Calculated properties

GGA-PBE gives the (110) facet of tetragonal HfN3Zr2 (I4/mmm) (film 6.9 angstroms in thickness) a mean distance to the nearest neighbour of 2.212 Å, a distance between the film's outermost nuclei of 4.786 Å and a shortest distance between two atoms of 2.137 Å.

GGA-PBE predicts that the (11-20) facet of rhombohedral ordered AlP0.2As0.8 (R3m) (film 6.0 angstroms in thickness) has an electron affinity of 5.0 eV.

r2SCAN+D3(BJ) gives trigonal GeSe6Sn2 (P-3m1) (remark: doubtful: the average over energy may be far from the value at the Fermi level itself, and can even change the other way) a density of states within about 0.4 eV of the Fermi level of 0.217 states/eV per atom.

GGA-PBEsol predicts that ZrBr (R-3m) has a mean Fermi velocity of 1.989 10⁵ m/s.

PBE+D3(BJ) predicts that a sheet of rhombohedral NbSTe (R3m) (3-layer-thick film) has a mean distance to the nearest neighbour of 2.577 Å, a height between the outermost atoms of 16.21 Å and a mean spacing of the layers of 6.403 Å.

PW91 predicts that the (001) facet of tetragonal SSe (P4/mmm) (film 8.2 angstroms in thickness) has a work function of 5.2 eV.

GGA-PBE predicts that GeSi4C5 (R3m) has a lattice constant a of 3.131 Å and a lattice constant c of 38.47 Å.

PET-OMat-S (machine-learned potential) gives a P substitutional on Ge (site 3 of 5) in trigonal CGe5Si3Sn3 (P3m1) (1/15 substitution) a substitution energy of 0.4 eV.

rev-vdW-DF2 gives the (100) facet of Pt2Mo-type Ni2V (Immm) (film 7.5 angstroms in thickness) a density of states within about 0.2 eV of the Fermi level of 1.084 states/eV per atom.

LDA gives the (100) facet of orthorhombic ordered AlSe0.5S0.5 (Pmn2_1) (film 5.6 angstroms in thickness) (remark: doubtful: it includes the strain energy of another functional's geometry) a surface energy of 0.8 J/m².

r2SCAN+D3(BJ) predicts that KRb3Se2Br6Cl6 (R3m) (remark: doubtful) has a mean electron mass of 0.45 electron masses.

GGA-PBE gives tetragonal AuCoZn2 (P4/mmm) a computed band gap of 0.0 eV.

LDA predicts that rhombohedral I3P (R-3) has an energy of formation of -0.5 eV per atom. Measurements on I3P (P63) find a formation enthalpy of -10.9 kcal/mol (298 K, relative to white phosphorus).

GGA-PBE predicts that Mg3ZnSi4N8 (P1) has a hole mass (harmonic mean over directions) of 1.193 m_e.

MACE-MPA-0 (machine-learned potential) gives rhombohedral Pb4Se3SnTe2 (R3m) a volume of 32 Å³ per atom.

MS2 predicts that a sheet of S2Se2SnTi (remark: doubtful) has a work function of 5.9 eV.

GGA-PBEsol gives the (11-20) facet of rhombohedral C3GeSi3Sn (R3m) (film 6.7 angstroms in thickness) an ionization potential of 4.6 eV.

GGA-PBE predicts that the (100) surface of NiZnAs2Te2 (Pmn21) (8.7 Å film) has a work function of 4.5 eV.

SevenNet-0 (machine-learned potential) predicts that the (110) facet of cubic MoNiTiW (F-43m) (film 8.7 angstroms in thickness) has a surface energy of 2.1 J/m².

GGA-PBE predicts that hexagonal SSeW (P-6m2) has a computed widest gap near the Fermi level of 0.847 eV and a computed gap between filled and empty levels of 0.847 eV. Measurements on SSeW (P3m1) find an optical gap of 1.9 eV (film, 1 layer, 0 K, photoluminescence).

LDA predicts that the (11-20) facet of rhombohedral CTi2 (R-3m) (film 6.1 angstroms in thickness) (remark: doubtful: it includes the strain energy of another functional's geometry) has a surface energy of 3.3 J/m².

rev-vdW-DF2 gives the (100) facet of tetragonal LaRuSi3 (I4mm) (film 8.5 angstroms in thickness) a work function of 4.2 eV.

GGA-PBEsol predicts that a neutral H interstitial in HgSe (I-4m2) (under -0.75% of biaxial strain in the (001) plane, 32-atom cell, Se-rich) has a defect formation energy of 0.8 eV.

GGA-PBE predicts that a Li substitutional on Cu in orthorhombic CaCu2O3 (Pmmn) (1/8 substitution) has a density of states within about 0.4 eV of the Fermi level of 0.273 states/eV per atom.